Formula & Space group & System & Method & Remark & Computed VBM–CBM gap [eV] & experimental value \\
\hline
rhombohedral BaLa2Co & #160 & - & BEEF-vdW & - & 0.00 & - \\
monoclinic SbSO3F & #11 & - & r2SCANh+SOC & - & 4.92 & - \\
Y2H2SOSe2 & Pm & - & AM05 & - & 1.71 & - \\
orthorhombic Hf2SnNbO8 & #35 & - & LDA+U & - & 0.00 & - \\
MoSi2-type Cr2Al & - & - & HSE12 & - & 0.00 & - \\
Ba2YAg5S6 & C2/m & +1% biaxial strain in the (010) plane, other dimensions held & DFT-r2SCAN & - & 1.65 & - \\
solid hydrogen peroxide (HO) & #92 & - & HSE06+D3 & - & 7.28 & - \\
tetragonal SbTe3 & #123 & - & N12-SX & - & 0.00 & - \\
cubic PbF3 & #225 & - & vdW-DF & - & 1.59 & - \\
hexagonal LuHAt2 & #194 & - & HSE06+D3(BJ) & - & 3.16 & - \\
Sn4Se5S & P2/m & - & HSE06+D3(BJ) & - & 0.00 & - \\
orthorhombic KBa2TaO5 & #71 & - & DFT-HSE06 & - & 4.77 & - \\
cubic SrLaAgGe & #216 & - & r2SCAN-L & - & 0.00 & - \\
tetragonal ZrRuZn2 & #123 & - & DFT-HSE06 & - & 0.00 & - \\
TiIr2In & P4/mmm & - & DFT-HSE06 & - & 0.00 & - \\
cubic Pt3Al & #221 & under biaxial strain of +1.6% in the (110) plane & DFT-PBEsol & - & 0.00 & - \\
orthorhombic Ba5TeSe4 & #71 & - & DD-PBE0 & - & 2.99 & - \\
VPd3 & Pm-3m & +2.25% uniaxial strain along [111] & PBEsol+DMFT & not the ground state & 0.00 & - \\
rhombohedral Ba2AuO2Cl & #166 & - & LDA+U & - & 2.21 & - \\
Mg2ZnO3 & Cc & - & GW (G₀W₀@HSE06) & - & 5.21 & - \\
rhombohedral RbK2ScBr6 & #146 & - & B1WC & - & 4.91 & - \\
Ca3AsFBr2 & P4/mmm & - & DSH & - & 3.57 & - \\
rhombohedral barium carbodiimide (BaCN2) & #166 & - & DFT-PBEsol & - & 2.93 & - \\
rhombohedral calcium thioaluminate (CaAl2S4) & #166 & - & GW (G₀W₀@r2SCAN) & - & 3.53 & CaAl2S4 (Fddd): band gap 4.63 eV (single crystal, 300 K, optical energy gap) \\
orthorhombic Ta3Rh5 & #65 & under biaxial strain of +1.6% in the (001) plane & DFT-HSE06 & - & 0.00 & - \\
rhombohedral Rh2Cu3 & #166 & under biaxial strain of +0.5% in the (0001) plane & SG4 & - & 0.00 & - \\
rhombohedral GST-124 (GeSb2Te4) & #160 & under biaxial strain of -1% in the (0001) plane & HSE12s & - & 0.33 & - \\
hexagonal aluminium antimonide (AlSb) & #194 & under biaxial strain of +1% in the (0001) plane & HSEsol & - & 0.00 & unstrained AlSb (zincblende, F-43m): band gap 1.63 eV \\
orthorhombic Al3PAs2 & #44 & - & DFT-PBEsol & - & 1.31 & - \\
Co2Si & Fm-3m & -2% biaxial strain in the (001) plane & PBEsol+DMFT & - & 0.00 & unstrained Co2Si (Pnma): band gap 0 eV (metallic, no gap) \\
tetragonal HfNbCu2Si4 & #99 & at the lattice parameters of TiNbCu2Si4 & DFT-HSE06 & - & 0.00 & - \\
cubic TaInF6 & #225 & - & r2SCANh & - & 4.89 & - \\